Computed values

The (10-10) face of CoSb2O6 (space group P-31m, #162) (9.0-Å-thick slab) was studied in hybrid DFT (HSE06) (remark: not the ground state), where its theoretical band gap equals 2.70 eV. Experiment gives bulk CoSb2O6 (P42/mnm) an optical gap of 1.82 eV (powder, UV-visible spectroscopy).
Within BEEF-vdW, the (10-10) face of HfCu2Al (space group P6_3/mmc, #194) (7.2-Å-thick slab) is found to have a density of states within about 0.2 eV of the Fermi level of 0.548 states/eV per atom.
Within SevenNet-l3i5+D3(BJ) (machine-learned potential), a neutral Bi antisite on the Sb site (site 2 of 2) in Bi4Sb2SeTe8 (space group P3m1, #156) (45-atom host supercell, chemical potentials taken from the elemental phases) is found to have a defect formation energy of -0.26 eV.
A two-dimensional (2D) nanosheet of NbW2S4Te2 (space group Cm, #8) (N = 2 layers) was studied in DFT (r2SCAN), where its theoretical band gap equals 0.00 eV.
Within CHGNet 0.3.0 (machine-learned potential), W2TiVO8 (space group Imm2, #44) (remark: doubtful: it relaxed to a cell whose proportions differ from the given one's by over 8%) is found to have a volume of 11.5 Å³/atom.
Within DFT (PBEsol), Hf2Pt3Ni3 (space group P6_3/mmc, #194) is found to have a density of states within about 0.4 eV of the Fermi level of 0.212 states/eV per atom.
A neutral Sn vacancy in Sn2Se3 (space group R-3m, #166) (supercell of 35 atoms, under tin-rich conditions) was studied in rVV10, where its defect formation energy equals 1.71 eV.
Cu4Zn2Sn2SeS3Te4 (space group Cm) was studied in DFT (r2SCAN), where its energy of mixing from Cu2ZnSnSe2Te2 and Cu2ZnSnS2Te2 in the Fmm2 structure equals 0.224 meV/atom.